{"formula": "K2CN2", "sg": "#139", "xc": "r²SCAN", "unit-cell edge length a [Å]": 5.173, "c-axis length [Å]": 9.089, "crystal density [g/cm3]": 1.614, "mean nearest-neighbour (NN) spacing [Å]": 1.858}
{"formula": "C14H16Cl2N2O6", "sg": "#2", "case": "(100) in-plane biaxial strain of -2.4%", "expt.": "C14H16Cl2N2O6 (P-1): a = 4.966, b = 7.477, c = 11.845 Å (single crystal, 180 K, single-crystal X-ray diffraction, on the paper's own axes)", "xc": "r²SCAN+D3(BJ)", "unit-cell edge length a [Å]": 5.062, "cell parameter along the b axis [Å]": 7.008, "c-axis length [Å]": 11.50, "crystal density [g/cm3]": 1.721, "mean nearest-neighbour (NN) spacing [Å]": 1.162, "shortest C–neighbor distance in the first coordination shell [Å]": 1.085}
{"formula": "TiSe2", "sg": "#166", "case": "pressure: 4 GPa", "expt.": "TiSe2 (hexagonal, P-3m1) at ambient pressure: density = 5.26 g/cm³", "xc": "r²SCAN+D3(BJ)", "unit-cell edge length a [Å]": 3.467, "c-axis length [Å]": 18.79, "crystal density [g/cm3]": 5.243, "mean nearest-neighbour (NN) spacing [Å]": 2.518, "shortest Se–neighbor distance in the first coordination shell [Å]": 2.518, "first-shell Se bond distance (max.) [Å]": 2.518}
{"formula": "SnPtO4", "sg": "#65", "case": "(100) in-plane biaxial strain of +0.75%", "xc": "r²SCAN", "unit-cell edge length a [Å]": 6.523, "cell parameter along the b axis [Å]": 6.649, "c-axis length [Å]": 3.222, "crystal density [g/cm3]": 8.978, "mean nearest-neighbour (NN) spacing [Å]": 2.014, "shortest Pt–neighbor distance in the first coordination shell [Å]": 1.992}
{"formula": "C15 TaV2", "sg": "#227", "expt.": "a = 7.16 Å (MgCu2 type, neutron diffraction)", "xc": "r²SCAN", "unit-cell edge length a [Å]": 7.107, "crystal density [g/cm3]": 10.46, "mean nearest-neighbour (NN) spacing [Å]": 2.657}
{"formula": "Nb3W2Mo3", "sg": "#71", "case": "(001) in-plane biaxial strain of +2%", "xc": "r²SCAN", "unit-cell edge length a [Å]": 3.266, "cell parameter along the b axis [Å]": 4.606, "c-axis length [Å]": 17.90, "crystal density [g/cm3]": 11.52, "mean nearest-neighbour (NN) spacing [Å]": 2.734, "shortest Nb–neighbor distance in the first coordination shell [Å]": 2.766}
{"formula": "CaB2S4", "sg": "#66", "xc": "r²SCAN", "unit-cell edge length a [Å]": 5.177, "cell parameter along the b axis [Å]": 9.857, "c-axis length [Å]": 9.884, "crystal density [g/cm3]": 2.502, "mean nearest-neighbour (NN) spacing [Å]": 2.073}
{"formula": "Cu2Ni3Sn2", "sg": "#12", "case": "(001) in-plane biaxial strain of -0.75%", "xc": "r²SCAN", "unit-cell edge length a [Å]": 11.30, "cell parameter along the b axis [Å]": 3.996, "c-axis length [Å]": 4.925, "crystal density [g/cm3]": 8.235, "mean nearest-neighbour (NN) spacing [Å]": 2.443, "shortest Sn–neighbor distance in the first coordination shell [Å]": 2.499}
{"formula": "TiPt2S2Se4", "sg": "#156", "case": "pressure: 0.5 GPa", "xc": "r²SCAN+rVV10", "unit-cell edge length a [Å]": 3.619, "c-axis length [Å]": 16.28, "crystal density [g/cm3]": 7.356, "mean nearest-neighbour (NN) spacing [Å]": 2.473}
{"formula": "CdSnS", "sg": "#156", "case": "(0001) in-plane biaxial strain of -1.2%", "xc": "r²SCAN", "unit-cell edge length a [Å]": 3.847, "c-axis length [Å]": 5.520, "crystal density [g/cm3]": 6.176, "mean nearest-neighbour (NN) spacing [Å]": 2.782, "shortest Sn–neighbor distance in the first coordination shell [Å]": 2.831, "first-shell Sn bond distance (max.) [Å]": 3.078}
{"formula": "CMn2", "sg": "C2/m", "case": "spins up-down-up-down", "xc": "GGA-PBEsol", "unit-cell edge length a [Å]": 4.820, "cell parameter along the b axis [Å]": 2.764, "c-axis length [Å]": 4.250, "crystal density [g/cm3]": 7.152, "mean nearest-neighbour (NN) spacing [Å]": 1.918}
{"formula": "Mg2Cd5Te7", "sg": "#160", "case": "(0001) in-plane biaxial strain of +0.75%", "xc": "HSE", "unit-cell edge length a [Å]": 4.657, "c-axis length [Å]": 78.63, "crystal density [g/cm3]": 5.072, "mean nearest-neighbour (NN) spacing [Å]": 2.828, "shortest Cd–neighbor distance in the first coordination shell [Å]": 2.842, "first-shell Cd bond distance (max.) [Å]": 2.849}
{"formula": "CuAg3Si2Se6", "sg": "#1", "case": "pressure: 2 GPa", "xc": "GGA-PBEsol", "unit-cell edge length a [Å]": 6.813, "cell parameter along the b axis [Å]": 7.003, "c-axis length [Å]": 6.938, "crystal density [g/cm3]": 5.823, "mean nearest-neighbour (NN) spacing [Å]": 2.345, "shortest Si–neighbor distance in the first coordination shell [Å]": 2.228}
{"formula": "anti-CdCl2-type Cs2O", "sg": "R-3m", "case": "+3% biaxial strain in the (0001) plane", "expt.": "unstrained Cs2O (R-3m): a = 4.256, c = 18.99 Å (X-ray powder diffraction); unstrained Cs2O (hexagonal, R-3m): density = 4.65 g/cm³ (298 K)", "xc": "GGA-PBEsol", "unit-cell edge length a [Å]": 4.249, "crystal density [g/cm3]": 4.458, "mean nearest-neighbour (NN) spacing [Å]": 2.854, "shortest O–neighbor distance in the first coordination shell [Å]": 2.854, "first-shell O bond distance (max.) [Å]": 2.854}
{"formula": "ZrTe5", "sg": "#63", "expt.": "a = 3.98, b = 14.5, c = 13.72 Å (orthorhombic Cmcm, earlier experimental structure determination, on the paper's own axes), density = 6.102 g/cm³ (X-ray lattice constants)", "xc": "r²SCAN+D3(BJ)", "unit-cell edge length a [Å]": 4.016, "cell parameter along the b axis [Å]": 14.74, "c-axis length [Å]": 13.68, "crystal density [g/cm3]": 5.981, "mean nearest-neighbour (NN) spacing [Å]": 2.885, "shortest Te–neighbor distance in the first coordination shell [Å]": 2.757}
{"formula": "TaTiW4", "sg": "C2/m", "xc": "r²SCAN", "unit-cell edge length a [Å]": 10.17, "cell parameter along the b axis [Å]": 3.178, "c-axis length [Å]": 6.355, "crystal density [g/cm3]": 16.40, "mean nearest-neighbour (NN) spacing [Å]": 2.730, "conventional-cell β [deg]": 108.2}